Simulation summary

When Te (Pm-3m) is calculated with PBE+D3(BJ), the B$_{0}$ is 58 GPa. When Te (P3121) is measured, the bulk modulus is 23 GPa (measurement temperature between 1 and 300 K). We ran PBEsol on tetragonal ClLaTe (No. 129) (remark: doubtful: two programs disagree under PBEsol) and found that its orientationally averaged effective hole mass (harmonic average) is 0.698 m₀. When trigonal Al$_{2}$CuPd (No. 164) (lattice parameters set to AuCuAl$_{2}$ values) is calculated with PET-OMAD-S (machine-learned potential), the lowest Γ-point phonon frequency excluding acoustic modes (imaginary reported as negative) is 125.8 cm-1. We ran Stillinger-Weber (force field) on Hg3Zn2Se2Te3 (R3m) (-2.4% uniaxial strain along [11-20]) and found that its average volume per atom is 29 Å^3/atom. When hexagonal Ba$_{3}$MnO$_{9}$V$_{2}$ (No. 194) is calculated with PBE+U, the average volume per atom is 14 Å^3/atom. We ran MEAM (force field) on tetragonal Al$_{2}$NiTi (No. 139) (under uniaxial strain of +4.5% in the [001] direction) (remark: doubtful: it relaxed to a cell whose proportions differ from the given one's by over 8%) and found that its lowest Γ-point phonon frequency excluding acoustic modes (imaginary reported as negative) is 124.7 cm-1. We ran PBE on Ta2NbMoC4 (R3m) and found that its theoretical density is 11.27 g/cc, its average distance from each atom to its closest neighbor is 2.219 angstrom, its lattice parameter a is 3.151 angstrom, its cell parameter along the c axis is 30.79 angstrom and its ⟨d$_{NN}$⟩ (Ta site, 6-fold coordination) is 2.231 angstrom. We ran PBE+U on a sheet of ZrMo2O8 (+0.8% uniaxial strain in its plane, at right angles to a shortest lattice vector) and found that its calculated bandgap is 3.5 eV. When hexagonal ClGa$_{2}$P (No. 187) is calculated with rev-vdW-DF2, the orientationally averaged effective hole mass (harmonic average) is 1.010 m₀. When In3AlAs4 (Cm) (Cm order with 46% unlike pairs) is calculated with LAK (remark: doubtful: it includes the strain energy of another functional's geometry), the enthalpy of formation is -0.5 eV atom⁻¹. We ran PBEsol on orthorhombic iridium monosilicide and found that its average volume per atom is 14 Å^3/atom. Experiment gives IrSi (Pnma) a volume of 13.99 Å³/atom (diffraction). We ran PBE on orthorhombic Hf$_{2}$MoSi$_{8}$W (No. 21) and found that its average volume per atom is 15 Å^3/atom.